monoclinic K2SnBr6: calculated and measured properties

Formation energy. Calculations give -1.319 eV/atom with PET-OMAD-S (machine-learned potential), -1.366 eV/atom with DFT (r2SCAN), -1.363 eV/atom with r2SCAN+rVV10, -1.286 eV/atom with DFT (PBE) and -1.495 eV/atom with PET-MAD-S 1.6 (machine-learned potential). Measurements give -1214 kJ/mol, or -1.398 eV per atom (formation enthalpy, at 298 K, by solution calorimetry).